DFT results

chalcopyrite MgGeAs2
functional: r2SCAN
volume: 24.7 Å³/atom

Cs6ZrTeF8 (Fm-3m, cubic)
functional: r²SCAN+rVV10
volume: 26.3 Å³/atom

LiNi2Ga3 (P4/mmm)
functional: r2SCAN
volume: 12.5 Å³/atom

BaTi6Ta3C6O6 (C2/m, monoclinic)
functional: r2SCAN
volume: 12.5 Å³/atom

ErGa (Cmcm)
functional: r2SCAN
volume: 22.9 Å³/atom

Mg3Si4O10F2 (Cc, monoclinic)
functional: r²SCAN+rVV10
volume: 11.6 Å³/atom

Mg18GeSe6S13 (R-3, rhombohedral)
functional: r²SCAN+rVV10
volume: 18.5 Å³/atom

Sr3SiO5 (P4/ncc, tetragonal)
functional: r²SCAN+rVV10
volume: 14.2 Å³/atom
experiment: volume 14.45 Å³/atom (diffraction)

Ba3TaF11 (Fmmm, orthorhombic)
functional: r²SCAN+rVV10
volume: 16.1 Å³/atom

Ac4Mg3Ir2 (P2/m, monoclinic)
functional: r²SCAN+rVV10
volume: 32.7 Å³/atom

Li2Mg5Ti3O5N3F2 (P4/mmm)
functional: r2SCAN
volume: 9.2 Å³/atom

Cu2ZnSnTeSe3 (Cm, monoclinic)
functional: r²SCAN+rVV10
volume: 24.1 Å³/atom

Ti2MnFe3Ge2 (P-4m2, tetragonal)
functional: r2SCAN
volume: 11.9 Å³/atom

Pd5Cd (C2/m, monoclinic)
functional: r2SCAN
volume: 15.6 Å³/atom

In2SnTe (I-42d)
functional: r²SCAN+rVV10
volume: 35.9 Å³/atom

Zr4Ti3Ge2C6 (P63/mmc, hexagonal)
functional: PBEsol
volume: 13.0 Å³/atom

TaMnCo2 (Fm-3m, cubic)
functional: r2SCAN
volume: 13.1 Å³/atom

AuInSe2 (R-3m, rhombohedral)
functional: HSE06
volume: 27.7 Å³/atom

Ti19Ge4N16 (R-3m, rhombohedral)
functional: r2SCAN
volume: 10.7 Å³/atom

Pt2GaSi (Pmn21, orthorhombic)
functional: r2SCAN
volume: 15.4 Å³/atom

Hg4Zr11N10 (R-3m)
functional: r2SCAN
volume: 14.1 Å³/atom

BaCa7Cu8N8 (I-4m2, tetragonal)
functional: r2SCAN
volume: 15.7 Å³/atom

ScHfW3C5 (Pmma, orthorhombic)
functional: r2SCAN
volume: 11.0 Å³/atom

AuIn11Si12Se36 (C2, monoclinic)
functional: HSE06+D3
volume: 23.6 Å³/atom